Calculated properties

Q: What does r²SCAN give for EuNi4Cu (space group Cmmm, orthorhombic)?
A: The largest atomic moment is 6.60 μB, the magnetisation is 0.73 T and the size of the spin polarisation at Fermi level is 80 %.

Q: What does r²SCAN give for Mn3Ru3BAs2 (space group P-62m)?
A: The largest atomic moment is 3.72 μB, the magnetisation is 1.23 T, the size of the spin polarisation at Fermi level is 58 % and the lead of parallel spins over the best other order is 101 meV per magnetic atom.

Q: What does r²SCAN give for YTiB4 (space group Pbam, orthorhombic)?
A: The largest atomic moment is 0.20 μB and the size of the spin polarisation at Fermi level is 2 %.

Q: What does r²SCAN give for CuMgO2 (space group Pmma, orthorhombic)?
A: The largest atomic moment is 0.56 μB, the magnetisation is 0.00 T and the lead of parallel spins over the best other order is -100 meV per magnetic atom.

Task: estimate the r2SCAN+U result for V2F5 (space group C2/c, monoclinic).
Answer: largest atomic moment 2.19 μB, magnetisation 0.66 T and lead of parallel spins over the best other order 2 meV per magnetic atom

Measurements on Sr2FeO4 (I4/mmm) find an ordered moment of 2.65 μB (for Fe, 1.8 K, neutron powder diffraction).
Task: estimate the r2SCAN+U result for K2NiF4-type Sr2FeO4 (remark: the magnetic order is undecided).
Answer: largest atomic moment 3.48 μB, magnetisation 0.50 T, size of the spin polarisation at Fermi level 100 % and lead of parallel spins over the best other order 1 meV per magnetic atom

Q: What does r²SCAN give for Ce3Ni2Sn7 (space group Cmmm) (remark: the magnetic order is undecided)?
A: The largest atomic moment is 1.05 μB, the magnetisation is 0.03 T and the size of the spin polarisation at Fermi level is 14 %.

Task: estimate the r2SCAN+rVV10 result for CsRbPd2F6 (space group P63/mmc).
Answer: largest atomic moment 1.27 μB, magnetisation 0.00 T and lead of parallel spins over the best other order -209 meV per magnetic atom

Task: estimate the r²SCAN result for Mn2BeB2 (space group Immm, orthorhombic).
Answer: largest atomic moment 2.01 μB, magnetisation 1.11 T, size of the spin polarisation at Fermi level 20 % and lead of parallel spins over the best other order 104 meV per magnetic atom

Task: estimate the r²SCAN result for Ce3Si2 (space group P4/mbm, tetragonal) (remark: the magnetic order is undecided).
Answer: largest atomic moment 1.14 μB, magnetisation 0.00 T, size of the spin polarisation at Fermi level 0.0 % and lead of parallel spins over the best other order -1 meV per magnetic atom

Q: What does r²SCAN give for TaFeB (space group P-62m, hexagonal) (remark: the magnetic order is undecided)?
A: The largest atomic moment is 1.56 μB, the magnetisation is 0.00 T, the size of the spin polarisation at Fermi level is 0.0 % and the lead of parallel spins over the best other order is -107.8 meV per magnetic atom.

Q: What does r²SCAN give for MnZnSn2As4 (space group I-4, tetragonal)?
A: The largest atomic moment is 4.14 μB, the magnetisation is 0.00 T and the lead of parallel spins over the best other order is -31 meV per magnetic atom.

When Sr2CuFeO3Se (P4/nmm) is measured, the ordered moment is 4.07 μB (for Fe, 1.5 K, neutron powder diffraction).
Task: estimate the r²SCAN result for Sr2CuFeO3Se (space group P4/nmm, tetragonal).
Answer: largest atomic moment 3.61 μB, magnetisation 0.00 T and lead of parallel spins over the best other order -245 meV per magnetic atom

Q: What does r²SCAN give for SrEu2Cl6 (space group P-3)?
A: The largest atomic moment is 6.90 μB, the magnetisation is 0.70 T and the lead of parallel spins over the best other order is 1 meV per magnetic atom.

Q: What does PBE give for KMn2F6 (space group Fm-3m, cubic)?
A: The largest atomic moment is 3.77 μB, the magnetisation is 0.79 T, the size of the spin polarisation at Fermi level is 100 % and the lead of parallel spins over the best other order is 33 meV per magnetic atom.

Experiment gives CoGeO3 (C2/c) an ordered moment of 4.39 μB (single crystal, for Co, 3 K, single-crystal neutron diffraction).
Q: What does r2SCAN+U give for CoGeO3 (space group Fddd, orthorhombic)?
A: The largest atomic moment is 2.59 μB, the magnetisation is 0.00 T and the lead of parallel spins over the best other order is -6 meV per magnetic atom.

Q: What does PBEsol give for FeVTe (space group F-43m, cubic)?
A: The largest atomic moment is 1.13 μB, the magnetisation is 0.25 T, the size of the spin polarisation at Fermi level is 99 % and the lead of parallel spins over the best other order is 49 meV per magnetic atom.

When LuMn2Ge2 (I4/mmm) is measured, the ordered moment is 2.32 μB (polycrystal, for Mn, 2 K, neutron powder diffraction).
Task: estimate the r²SCAN result for LuMn2Ge2 (space group I4/mmm, tetragonal).
Answer: largest atomic moment 3.37 μB, magnetisation 0.00 T, size of the spin polarisation at Fermi level 0.0 % and lead of parallel spins over the best other order -35 meV per magnetic atom

Q: What does r2SCAN+rVV10 give for CdMnBr4 (space group R-3m, rhombohedral) (remark: the magnetic order is undecided)?
A: The largest atomic moment is 4.51 μB, the magnetisation is 0.00 T and the lead of parallel spins over the best other order is 0.0 meV per magnetic atom.

Experimentally, MnAuSb (F-43m) has an ordered moment of 4.2 μB (for Mn).
Task: estimate the PBE result for C1b MnAuSb.
Answer: largest atomic moment 4.14 μB, magnetisation 0.00 T, size of the spin polarisation at Fermi level 0.0 % and lead of parallel spins over the best other order -57 meV per magnetic atom

Task: estimate the r²SCAN result for GdHfRu6B4 (space group Pmmm, orthorhombic).
Answer: largest atomic moment 7.10 μB, magnetisation 0.49 T, size of the spin polarisation at Fermi level 4 % and lead of parallel spins over the best other order 4 meV per magnetic atom

Experimentally, CsCoO2 (Cmce) has an ordered moment of 2.628 μB (for Co, 300 K, neutron powder diffraction).
Task: estimate the r2SCAN+U result for CsCoO2 (space group Fdd2).
Answer: largest atomic moment 2.70 μB, magnetisation 0.00 T and lead of parallel spins over the best other order -280 meV per magnetic atom

Task: estimate the r2SCAN+U result for KWF6 (space group Immm) (remark: the magnetic order is undecided).
Answer: largest atomic moment 0.45 μB, magnetisation 0.06 T and lead of parallel spins over the best other order 0.0 meV per magnetic atom

Task: estimate the r²SCAN result for AcMnGe (space group P4/nmm, tetragonal).
Answer: largest atomic moment 3.88 μB, magnetisation 0.00 T, size of the spin polarisation at Fermi level 0.0 % and lead of parallel spins over the best other order -169 meV per magnetic atom

Task: estimate the r²SCAN result for YV4P2 (space group P42/mnm, tetragonal) (remark: the magnetic order is undecided).
Answer: largest atomic moment 0.32 μB, magnetisation 0.00 T, size of the spin polarisation at Fermi level 0.0 % and lead of parallel spins over the best other order -0.1 meV per magnetic atom

Q: What does r²SCAN give for V7O3 (space group C2/m, monoclinic)?
A: The largest atomic moment is 1.69 μB, the magnetisation is 0.00 T and the size of the spin polarisation at Fermi level is 0.0 %.

Task: estimate the r2SCAN+U+rVV10 result for RbFeCl4 (space group Pnma, orthorhombic).
Answer: largest atomic moment 3.90 μB, magnetisation 0.00 T and lead of parallel spins over the best other order -7 meV per magnetic atom

Task: estimate the r²SCAN result for Ra2AgO3 (space group P42/mmc, tetragonal).
Answer: largest atomic moment 0.12 μB, magnetisation 0.00 T, size of the spin polarisation at Fermi level 0.0 % and lead of parallel spins over the best other order -9 meV per magnetic atom

Task: estimate the r²SCAN result for LiNi2TeO6 (space group Pc, monoclinic) (remark: the magnetic order is undecided).
Answer: largest atomic moment 1.63 μB, magnetisation 0.00 T and lead of parallel spins over the best other order -12 meV per magnetic atom

Q: What does r²SCAN give for Fe2IrP (space group I-4, tetragonal)?
A: The largest atomic moment is 2.73 μB, the magnetisation is 1.27 T, the size of the spin polarisation at Fermi level is 38 % and the lead of parallel spins over the best other order is 79 meV per magnetic atom.

Task: estimate the r²SCAN result for Ca2MgFeSn2 (space group P4/nmm, tetragonal).
Answer: largest atomic moment 3.02 μB, magnetisation 0.00 T, size of the spin polarisation at Fermi level 0.0 % and lead of parallel spins over the best other order -231 meV per magnetic atom

Q: What does r2SCAN+U give for Cd2NiWO6 (space group R-3)?
A: The largest atomic moment is 1.72 μB, the magnetisation is 0.00 T and the lead of parallel spins over the best other order is -8 meV per magnetic atom.